Heusler TiRu2Ga by SevenNet-l3i5 (machine-learned potential) → average volume per atom 14.3 Å³/atom
TeO3 [R-3c] by LAK → average volume per atom 11.6 Å³/atom [experiment: volume = 11.35 Å³/atom (diffraction)]
AgHg2InSe2S2 [Cm] by DFT-LDA → average volume per atom 25.6 Å³/atom
SiTe2 [Ibam], -1.5% biaxial strain in the (001) plane by r2SCAN+D3(BJ) (remark: without LO-TO splitting) → maximum zone-center phonon frequency (no LO-TO splitting) 413 cm^-1